Calculated properties

r2SCAN+D3(BJ)-ATM run on monoclinic O5 Sb1 V1 [C2/c], neutral vacant vanadium site, 28-atom supercell, referenced to the pure elements (remark: doubtful: it includes the strain energy of another functional's geometry) finished: formation energy = 13.69 eV
hybrid DFT (HSE06) run on ZnMn2SnO6 [R3], neutral Mn vacancy (site 1 of 2), 40-atom cell finished: theoretical gap between filled and empty levels = 0.000 eV, net spin moment of the cell = 25 μB, largest spin moment on one atom = 4.209 μB
DFT (r2SCAN) run on LiNbO3-type ZnSnO₃, In incorporated on the Zn sublattice, site fraction 1/8 finished: lattice constant a = 5.326 Å, lattice constant c = 14.15 Å, mean distance from the doped site to its 3 nearest neighbours = 2.099 Å, change in volume per atom = 2.544 %
DFT-PBEsol run on tetragonal Ag1 Pd2 Sc2(100) [P4/mbm], 11.0 Å thick finished: surface energy = 1.56 J/m²
DFT (r2SCAN) run on tetragonal Cu1 O1 [P4₂/mmc], W incorporated on the Cu sublattice, site fraction 1/16 finished: lattice constant a = 2.906 Å, lattice constant c = 5.204 Å, mean distance from the doped site to its 4 nearest neighbours = 1.921 Å, change in volume per atom = 2.392 %
DFT-PBEsol run on trigonal Cd1 Hg1 Mg2 Se4 [P3m1] finished: elastic Debye temperature = 185.6 K
hybrid DFT (HSE06) run on sulphotsumoite (Bi₃Te₂S), W incorporated on the Bi sublattice (next to 3 S), dopant: W, 4.17% finished: theoretical gap between filled and empty levels = 0.023 eV, net spin moment of the cell = 3 μB, largest spin moment on one atom = 1.652 μB
DFT-PBEsol run on monoclinic Hf3 O12 Pb4 Ti1 [Pm], Al incorporated on the Pb sublattice (site 3 of 3), site fraction 1/8 finished: substitution energy = -0.45 eV
DFT (r2SCAN) run on monoclinic As1 Mg1 P1 Si1(010) [Cc], 12.4 Å thick finished: electron affinity = 4.25 eV
DFT (r2SCAN) run on monoclinic Ba1 Sb2 Sn1 Zn1 [Cc], Se incorporated on the Sb sublattice (8-fold site), site fraction 1/12 finished: density of states within about 0.4 eV of the Fermi level = 0.172 states/eV per atom
DFT (r2SCAN) run on Cu2HgGeS4 [Fmm2] finished: volume = 19.9 Å³ per atom; vs lab value: Cu2HgGeS4 (I-42m): volume 19.84 Å³/atom (diffraction)
r2SCAN+rVV10+SOC run on HfTaS2Se2 [P3m1] finished: density of states within about 0.4 eV of the Fermi level = 0.338 states/eV per atom